Computed values

| Compound | Symmetry | System | Functional | Remark | Work function φ [eV] | measured |
|---|---|---|---|---|---|---|
| Ni2GeSi (100) surface | Pmn21, orthorhombic | 6.8 Å thick film | RPBE | - | 4.47 | - |
| Ni2Cu3 (001) surface | C2/m, monoclinic | 8.0 Å thick film | r2SCAN meta-GGA | - | 4.44 | - |
| Pd2PtCo3O6 | - | (100)-oriented film, ≈13-Å-thick layer, indices in the ordered crystal's lattice basis | r2SCAN meta-GGA | - | 5.57 | - |
| B1 TaC (110) surface | - | 15.7 Å thick film | r²SCAN+rVV10 | - | 4.14 | TaC (Fm-3m): work function 3.8 eV |
| TiCrS4 | P2/m, monoclinic | freestanding sheet, layer count 2 | r2SCAN meta-GGA | - | 6.37 | - |
| InGaN2 (010) surface | R-3m, rhombohedral | 9.5 Å thick film | DFT (PBE) | - | 4.70 | - |
| Mg3Lu (111) surface | Pm-3m, cubic | 7.8 Å thick film | DFT-LDA | - | 3.78 | - |
| Fe2P-type Pt2Ge (10-10) surface | P-62m, hexagonal | 5.9 Å thick film | DFT (PBE) | - | 4.98 | - |
| CoCu2 | I4/mmm | (001) surface, 5.6 Å film | RPBE | - | 4.48 | - |
| CoPt2NiSi2 (11-20) surface | R3m, rhombohedral | 5.7 Å thick film | DFT (PBEsol) | - | 5.07 | - |
| Ag2CuSn (100) surface | Pmn21, orthorhombic | 4.6 Å thick film | DFT (PBE) | - | 4.43 | - |
| Mn3Ir | - | (0001)-oriented film, thickness: approx. 8 Å | DFT (PBE) | - | 5.01 | - |
| Al2SeS | - | I-for-Se substitution in a sheet, on 1 of 9 sublattice sites | DFT (PBE) | doubtful | 4.35 | - |
| TaSe2 | P63/mmc | sheet, 2 layers | optB88-vdW | - | 5.65 | TaSe2 (P63/mmc): work function 5.5 eV (film, 4 layers, in-situ ultraviolet photoemission) |
| Fe3Pd | Cmmm | (010) surface, 6.3 Å film | WC | - | 4.68 | - |
| WGe2 (100) surface | I4/mmm, tetragonal | 14.9 Å thick film | r2SCAN meta-GGA | - | 4.88 | - |
| MgYGa (10-10) surface | P-62m, hexagonal | 12.3 Å thick film | DFT-LDA | - | 3.41 | - |
| Ta2Mo2CN (100) surface | I-4m2, tetragonal | 8.7 Å thick film | DFT (PBEsol) | - | 4.08 | - |
| Nb3VN4 (11-20) surface | P-6m2, hexagonal | 7.3 Å thick film | DFT (PBE) | - | 4.06 | - |
| La2TeI2 | R-3m, rhombohedral | freestanding sheet, 1-layer | revPBE+D3(BJ) | - | 3.71 | - |
| WMo2Si6 | - | (001)-oriented film, ~10 Å thick ({100} of the parent tetragonal lattice) | DFT (PBE) | - | 4.77 | - |
| Hf3C2N (110) surface | I4/mmm, tetragonal | 9.1 Å thick film | r2SCAN meta-GGA | doubtful | 3.19 | - |
| LaRu2Si2 (101) surface | I4/mmm, tetragonal | 7.8 Å thick film | DFT (PBE) | - | 4.53 | - |
| C | R-3m, rhombohedral | freestanding sheet, layer count 3 | DFT-LDA | doubtful | 4.52 | C (graphene, P63/mmc): work function 4.6 eV (monolayer) |
| TaNbC | P3m1 | (11-20) surface, 4.7 Å film | DFT (PBEsol) | - | 3.58 | - |
| CoNiGeSi3 | R3m | (11-20) surface, 5.7 Å film | DFT (PBEsol) | - | 4.88 | - |
| AlCu (11-20) surface | R-3m, rhombohedral | 5.5 Å thick film | DFT (PBEsol) | - | 4.08 | - |
| HfTe2 | P-3m1, trigonal | freestanding sheet, layer count 4 | optB88-vdW | - | 4.99 | - |
| TaPO (010) surface | P21/c, monoclinic | 8.5 Å thick film | DFT (PBE) | - | 4.50 | - |
| MnCo (11-20) surface | P-6m2, hexagonal | 8.5 Å thick film | DFT-LDA | doubtful | 4.07 | - |
| Ti3Mo4 (110) surface | C2/m, monoclinic | 12.7 Å thick film | optB88-vdW | - | 4.54 | - |
| NbAs2 (100) surface | C2/m, monoclinic | 16.4 Å thick film | DFT (PBE) | - | 4.72 | - |